First-principles data

YFe5 (P6/mmm) by DFT (LDA) => density of electronic states g(E) within roughly 0.2 eV on either side of the Fermi level 0.971 states/eV per atom, spin polarization near EF -2.09 %, largest atomic spin magnetic moment 1.880 Bohr magnetons
TiMo3C4 (C2/m, monoclinic) by PET-OMAD-S (machine-learned potential) (remark: without LO-TO splitting) => highest Γ-point phonon frequency 719 1/cm
Sb2OTe2 (P4/nmm, tetragonal) by r2SCAN+rVV10 => calculated band gap 0.00 eV
rock-salt ZrS (Fm-3m, cubic) by DFT-PBE (remark: doubtful: it includes the strain energy of another functional's geometry) => formation energy -1.47 eV/atom
TiNbRu2 (Pmma) by MACE-MPA-0 (machine-learned potential) => wavenumber of the lowest-lying optical phonon at the Brillouin zone centre (negative if imaginary) 38.70 1/cm
Sr2TiMnO6 (P4/mmm) by DFT (LDA) (remark: not the ground state) => magnetic moment 0.30 μB per atom
ScSn3N4 (Pm-3m, cubic) by DFT-PBE (remark: without LO-TO splitting) => highest Γ-point phonon frequency 314 1/cm
Fe2Co2Pd3Ni (P2/m), -1.6% biaxial strain in the (001) plane by PW91 => magnetic moment 1.43 μB per atom
TaNbWC3 (P3m1) by PET-OMat-S (machine-learned potential) (remark: without LO-TO splitting) => highest Γ-point phonon frequency 634 1/cm
SiC (P63/mmc, hexagonal) by DFT (LDA) => mean atomic volume 15.7 Å³ per atom; vs measured: SiC (R3m): volume 10.33 Å³/atom (diffraction)
NiGa4 (I4/mmm, tetragonal) by WC => density of electronic states g(E) within roughly 0.2 eV on either side of the Fermi level 0.416 states/eV per atom
Ir3CoO6 (Cmmm, orthorhombic) by PBE+U => calculated lowest unoccupied minus highest occupied band energy on the Brillouin-zone sampling grid (can exceed the band gap, 0 if smaller than 0.1 eV) 0.00 eV
ZrN (P63/mmc, hexagonal), (0001) in-plane biaxial strain of -0.5% by CHGNet 0.3.0 (machine-learned potential) => elastic strain energy 0.879 meV per atom, average in-plane stress (σxx + σyy)/2 (tensile > 0) -2.131 GPa
SiSn (R3m, rhombohedral), (0001) in-plane biaxial strain of -1% by PET-OMat-S (machine-learned potential) => elastic strain energy 1.790 meV per atom, average in-plane stress (σxx + σyy)/2 (tensile > 0) -1.054 GPa
Co2Al5 (P63/mmc) by DFT-PBEsol => density of electronic states g(E) within roughly 0.4 eV on either side of the Fermi level 0.274 states/eV per atom
SnGe3O8 (Cmmm, orthorhombic), -4.5% uniaxial strain parallel to [001] by DFT-PBE => wavenumber of the lowest-lying optical phonon at the Brillouin zone centre (negative if imaginary) 105.9 1/cm, average electronic part of the relative permittivity 4.445, directionally averaged long-wavelength refractive index 2.108
WMoTe4, nanosheet, +1.2% in-plane biaxial strain by DFT-PBEsol => direction-averaged hole mass mh (harmonic mean) 0.515 m_e, elastic strain energy 3.136 meV per atom, average in-plane stress (tensile positive) 1.283 N/m
WMoN2 (P-3m1, trigonal) by DFT-PBEsol => mean atomic volume 9.9 Å³ per atom
GeSi2O6 (C222, orthorhombic), (010) in-plane biaxial strain of +0.8% by HSE06@PBE => calculated band gap 6.32 eV
VN (P63/mmc, hexagonal) by DFT-PBEsol => wavenumber of the lowest-lying optical phonon at the Brillouin zone centre (negative if imaginary) 292.1 1/cm
Li2GeMoO6 (R-3, rhombohedral) by DFT-PBEsol => direction-averaged hole mass mh (harmonic mean) 1.914 m_e, G_VRH 107.9 GPa, Hill-averaged Young's modulus 264.9 GPa, stiffness matrix element C11 305.0 GPa, stiffness matrix element C12 62.40 GPa
ZrPtS4, nanosheet, uniaxial strain εyy = -2%, y in-plane and ⊥ shortest lattice vector by DFT-PBEsol => elastic strain energy 2.451 meV per atom, uniaxial stress (tension positive) -1.089 N/m
Ba2ZrSnO6 (Fm-3m, cubic), in the Ba2TiSnO6 lattice by HSEsol => calculated band gap 6.42 eV; vs measured: unstrained BaZr0.5Sn0.5O3 (alloy, Pm-3m): band gap 4.2 eV (UV-vis diffuse reflectance at room temperature)
Na4Cr4PAs3 (Pmm2, orthorhombic) by PET-OMat-S (machine-learned potential) => mean atomic volume 19.4 Å³ per atom